Simulation summary

Formula & Symmetry & Case & experiment & Functional & Remark & Result \\
\hline
rhombohedral Sc$_3$Bi$_2$AgSe$_8$ & R3m & - & - & DFT (PBEsol) & - & elastic Debye temperature θ$_D$ 161.9 K \\
Pd4Ga & Cmmm & - & - & DFT (r2SCAN) & - & V/N 16 Å3/atom \\
delafossite silver indium oxide & - & - & volume 14.63 Å³/atom (diffraction) & DFT (LDA) & - & V/N 14 Å3/atom \\
rhombohedral LaBr$_2$ (lanthanum(II) bromide) & R3m & biaxial ε$_∥$ = +1.2%, (0001) plane & - & HSE06+D3(BJ) & doubtful: the average over energy may be far from the value at the Fermi level itself, and can even change the other way & average DOS within approximately ±0.2 eV of the Fermi level 1.240 states/eV per atom \\
tetragonal SbSO & I4/mmm & -1% uniaxial strain parallel to [110] & - & AM05 & - & V/N 17 Å3/atom \\
orthorhombic Mn$_4$Fe$_2$Si$_3$Ge$_3$ & Imm2 & - & - & SevenNet-0 (machine-learned potential) & - & bulk modulus 172 GPa \\
L12 MnNi3 & Pm-3m & -0.8% biaxial strain in the (001) plane & unstrained MnNi3 (Pm-3m): ordered moment 3.18 μB (powder, for Mn, ordered, W = 0.905, neutron diffraction) & DFT (LDA) & - & average DOS within approximately ±0.2 eV of the Fermi level 1.342 states/eV per atom; Fermi velocity averaged over the Fermi surface 2.095 10⁵ m/s; spin polarization around the Fermi energy 19.88 %; largest local spin magnetic moment μ$_{spin}$ 2.874 Bohr magnetons \\
rhombohedral B$_4$NP$_2$As & R3m & - & - & PET-OMat-S (machine-learned potential) & - & lowest optical-branch frequency at the BZ center (negative for an imaginary mode) 129.3 cm⁻¹ \\